First-principles data

Ge-I / PBE / volume: 24 Å³/atom [experiment: volume 22.63 Å³/atom (298 K, diffraction)]
RuNi7Si4 in C2/m / PBEsol / a-axis length: 11.87 angstrom / b lattice parameter: 3.755 angstrom / c lattice constant: 6.920 angstrom / calculated density: 7.888 g/cm³ / average nearest-neighbor distance: 2.325 angstrom / interaxial angle β in the conventional cell: 121.5 deg
Hf2S2SeTe in P3m1, Li_i[0], supercell of 24 atoms / rVV10 / mean density of states in a window of roughly ±0.4 eV centred on EF: 0.309 states/eV per atom
SnSi7 in P-43m / GFN1-xTB (tight binding) / max. Γ phonon freq. (computed cell): 445.7 cm-1 / mixing energy relative to Si and Sn in the Fd-3m structure: 32.48 meV atom⁻¹
HfTiS2Se2 in P3m1, P_Se (next to 3 Hf), site fraction 1/8 / PBEsol (remark: doubtful) / net magnetic moment of the simulation cell (spin only): 0.000 μB / maximum spin magnetic moment on a single atom: 0.000 μB
Si3GeSn2 in P3m1, Si_i[0], 24-atom host supercell, chemical potentials taken from the elemental phases / LDA (remark: doubtful: it includes the strain energy of another functional's geometry) / defect formation energy: 2.1 eV
Nb2C (11-20) surface in P-3m1, thickness t = 6.3 Å / LDA / work function: 3.2 eV
W3Ge2Si4 in C2/m / LDA / enthalpy of formation: -0.3 eV per atom
MoWPt4NiSi5 in Pm / SevenNet-l3i5 (machine-learned potential) / vt (polycrystal): 1.997 km s⁻¹ / elastic Debye temperature θD: 273.2 K
NaCl-type ScS / PET-OMat-S (machine-learned potential) / enthalpy of formation: -1.9 eV per atom [experiment: formation enthalpy -413 kJ/mol, or -2.14 eV/atom (NaCl type, 298 K)]
Ga6P3Sb2As in C2, (100) surface, 12.3 Å film / PBE / CBM depth below vacuum: 4.0 eV
CsCl-type RuSi (110) surface, thickness t = 6.2 Å / PBE / average nearest-neighbor distance: 2.505 angstrom / distance between the top and bottom atomic planes of the slab: 4.187 angstrom / minimum distance between any two atoms: 2.465 angstrom
YTh3P7Cl in Cm, two widely spaced dopants / r2SCAN (remark: doubtful) / pair association energy (negative favors association): 1.381 eV
KLaHf2O6 (100) surface in Imm2, thickness t = 11.7 Å / PBE / CBM depth below vacuum: 2.2 eV
face-centered cubic Rh (111) surface, thickness t = 6.6 Å / PBEsol / work function: 5.2 eV [experiment: work function 5.6 eV ((111) face)]
K2NaCl3 in P-3m1, Hg_Na, site fraction 1/4 / PBE / a-axis length: 4.385 angstrom / c lattice constant: 10.71 angstrom / average nearest-neighbor distance at the 6-coordinate dopant site: 3.078 angstrom / per-atom volume change ΔV/V0: 2.148 %
SnSi5 in P3m1 / PBEsol / volume: 22 Å³/atom
Ge3Si in P-6m2, In substituting for Si, 1 in 8 / LDA / substitutional energy: 0.7 eV
Ga2AlPAs2 in I-4m2, Hg_Al, site fraction 1/5 / PBEsol / substitutional energy: 1.9 eV
NaLiNb2O6 in R3 / PET-MAD-S 1.6+D3(BJ) (machine-learned potential) / volume: 11 Å³/atom
Ba3TaNbO8 in R3m / PBE (remark: doubtful) / orientationally averaged effective hole mass (harmonic average): 2.622 m0
TaNbN2 (11-20) surface in P-6m2, thickness t = 7.4 Å / PBEsol / work function: 4.1 eV
HfSe2 in P-3m1, under -0.5% of biaxial strain in the (0001) plane / HSE06 / theoretical maximum gap around the Fermi energy: 0.881 eV / theoretical gap between the highest occupied and lowest unoccupied levels: 0.881 eV [experiment: unstrained HfSe2 (P-3m1): band gap 1.1 eV]
Ba2TiSnO6 in Pmm2 / HSEsol / theoretical maximum gap around the Fermi energy: 3.244 eV / theoretical gap between the highest occupied and lowest unoccupied levels: 3.244 eV